Nb₂CrMn (space group No. 225) was studied in r²SCAN, where its heat of formation equals 0.10 eV per atom.
Within r²SCAN, CuAuAl₂Se₄ (space group No. 82) is found to have a heat of formation of -0.66 eV per atom.
A 2D sheet of VPt₃S₄Se₄ (space group No. 6) (1L) was studied in rVV10, where its heat of formation equals -0.35 eV per atom.
Ti₂TaGe₆ (space group No. 21) was studied in GGA-PBEsol, where its heat of formation equals -0.47 eV per atom.
Ta2MoN3 (space group P-62m) was studied in PET-OMAD-S (machine-learned potential), where its heat of formation equals -1.13 eV per atom.
Within HSE, Mo2AsP2 (space group Cm) (remark: doubtful: it includes the strain energy of another functional's geometry) is found to have a heat of formation of -0.48 eV per atom.
Measurements on CdAs2 (I4122) find a formation enthalpy of -23.4 kJ/mol, or -0.08084 eV/atom (emf of a molten-salt cell). Within mBEEF, CdAs₂ (space group No. 33) (remark: doubtful: it includes the strain energy of another functional's geometry) is found to have a heat of formation of -0.17 eV per atom.
Within PET-OMat-S (machine-learned potential), In₂AlSb₃ (space group No. 8) is found to have a heat of formation of 0.03 eV per atom.
Experiment gives SrSiO3 (C2/c) a formation enthalpy of -1633.9 kJ/mol (298 K). Within vdW-DF-C09, pseudowollastonite-type SrSiO₃ (remark: doubtful: it includes the strain energy of another functional's geometry) is found to have a heat of formation of -3.20 eV per atom.
Fr₂Se₃ (space group No. 36) was studied in r2SCAN+D3(BJ), where its heat of formation equals -0.95 eV per atom.
Within r2SCAN+rVV10, BeZn₃S₄ (space group No. 121) is found to have a heat of formation of -1.09 eV per atom.
Within r2SCAN+rVV10, a 2D sheet of PdV₂Te₆ (space group No. 12) (1L) (remark: doubtful: it includes the strain energy of another functional's geometry) is found to have a heat of formation of -0.30 eV per atom.